Computed values

When trigonal K<sub>3</sub>NaMg<sub>2</sub>F<sub>9</sub> [P-3m1] is calculated with DFT-r2SCAN, the atomic volume is 14 Å³ per atom.
When tetragonal Pd<sub>5</sub>In<sub>2</sub>Sn [I4/mmm] is calculated with DFT-r2SCAN, the atomic volume is 17 Å³ per atom.
When C12H24INaO6 (R-3) is measured, the volume is 9.59 Å³/atom (293 K, diffraction). When rhombohedral C<sub>12</sub>H<sub>24</sub>INaO<sub>6</sub> [R-3] is calculated with r2SCAN+rVV10, the atomic volume is 9 Å³ per atom.
When rhombohedral BaCd<sub>2</sub>(AsO<sub>4</sub>)<sub>2</sub> [R-3] is calculated with DFT-r2SCAN, the atomic volume is 14 Å³ per atom.